We ran GGA-PBEsol on B1 Fe1 Ni1 (Ima2, No. 46) (under 8 GPa) and found that its net spin moment is 0.66 Bohr magnetons per atom.
Experimentally, unstrained NiFe (alloy, Fm-3m) has a saturation moment per atom of 1.64 μB (magnetic induction). We ran GGA-PBE on L10 NiFe (uniaxial [001] strain of +1.5%) and found that its net spin moment is 1.65 Bohr magnetons per atom.